* thiospinel ZnCr2S4: PBEsol length of lattice vector a 9.880 angstrom, volumetric mass density 4.099 g/cm^3, mean nearest-neighbour (NN) spacing 2.332 angstrom; vs expt.: a = 9.98 Å (spinel), density 4.04 g/cm³ (kalininite)
* Ti3FeCo8 in P6_3mc, no. 186: PBE length of lattice vector a 4.698 angstrom, c lattice constant 15.22 angstrom
* CaBe2As2 in P-3m1, +1% uniaxial strain along [0001]: r2SCAN volume per atom 18 A^3/atom
* Pb2HfSnO6 in Pmm2, no. 25, +3.6% isotropic strain within the (001) plane: CHGNet 0.3.0 (machine-learned potential) strain energy 20.62 meV atom⁻¹, avg. in-plane stress (+ = tension) 6.395 GPa
* Mn2Co4GaSn in R-3m: MACE-MPA-0 (machine-learned potential) bulk elastic modulus 165 GPa
* PbF4 in I4/mmm, no. 139, 2 GPa: r2SCAN+D3(BJ) length of lattice vector a 4.262 angstrom, c lattice constant 7.495 angstrom, volumetric mass density 6.907 g/cm^3, mean nearest-neighbour (NN) spacing 2.040 angstrom; vs expt.: PbF4 (I4/mmm) at ambient pressure: density 6.7 g/cm³; PbF4 (SnF4 type, I4/mmm) at ambient pressure: a = 4.247, c = 8.03 Å
* rhombohedral YOF in R-3m, no. 166, +1.2% isotropic strain within the (0001) plane: PET-MAD-S 1.6 (machine-learned potential) strain energy 2.660 meV atom⁻¹, avg. in-plane stress (+ = tension) 2.649 GPa
* CsRbF2 in P4/mmm, no. 123: LDA calculated lowest direct bandgap 5.247 eV
* CuHg3S4 in Pmm2, no. 25, +2% biaxial strain in (010), no Poisson relaxation: PBEsol mean nearest-neighbour (NN) spacing 2.424 angstrom, distance from sulfur to the closest atom in its first coordination shell 2.283 angstrom, longest S bond length in the first coordination shell 2.578 angstrom
* TiVO4 in Pc, no. 7: PBE volume per atom 10 A^3/atom
* CoPS3 in C2/m: MACE-MPA-0 (machine-learned potential) (remark: doubtful: it includes the strain energy of another functional's geometry) formation energy -0.2 eV/atom
* NaHgSc2Te4 in P4/mmm: PBE calculated E_gap 0.0 eV
* BaAg2Ga in R-3m, no. 166, +1% isotropic strain within the (0001) plane: PBEsol density of states within about 0.2 eV of the Fermi energy 0.568 states/eV per atom, strain energy 1.870 meV atom⁻¹, avg. in-plane stress (+ = tension) 1.135 GPa
* SnPb in Fm-3m: r2SCAN+rVV10 density of states within about 0.2 eV of the Fermi energy 0.564 states/eV per atom
* KLaZr2O6 in I-42m, no. 121, -1.2% isotropic strain within the (001) plane: HSE06@PBE calculated E_gap 5.8 eV
* TiTaNbN3 in Imm2, no. 44, uniaxially strained by -0.5% along [010]: PBE density of states within about 0.2 eV of the Fermi energy 0.431 states/eV per atom, strain energy 0.613 meV atom⁻¹, longitudinal stress in uniaxial tension (+) or compression (−) -3.195 GPa
* Sn2Ge2SeTe3 in Cm, no. 8: GLLB-SC calculated E_gap 0.5 eV
* Fe5Pt2Ni3 in P4/mmm, no. 123, +1% isotropic strain within the (001) plane: PBEsol length of lattice vector a 2.618 angstrom, c lattice constant 17.54 angstrom, volumetric mass density 11.68 g/cm^3, mean nearest-neighbour (NN) spacing 2.522 angstrom, distance from platinum to the closest atom in its first coordination shell 2.618 angstrom, longest Pt bond length in the first coordination shell 2.654 angstrom
* K3VO3 in P213: PBE+U volume per atom 23 A^3/atom
* beta-HGaO2, -1% isotropic strain within the (001) plane: r2SCAN volume per atom 8 A^3/atom; vs expt.: unstrained HGaO2 (Pnma): volume 8.22 Å³/atom (293 K, diffraction)
* Mg2ZnAs2 in I4/mmm, no. 139: r2SCAN+D3(BJ) volume per atom 23 A^3/atom
* Mn7Co in Im-3m: LDA density of states within about 0.2 eV of the Fermi energy 1.941 states/eV per atom, largest local spin magnetic moment μ_spin 0.001 Bohr magnetons
* Cr3Si in Fm-3m, no. 225: PET-OMat-S (machine-learned potential) softest optical mode frequency at q = 0 (negative if unstable) 182.8 cm⁻¹
* calcite-type AlBO3 in R-3c, +3% biaxial strain in the (0001) plane: GW (G₀W₀@PBE) calculated lowest direct bandgap 8.407 eV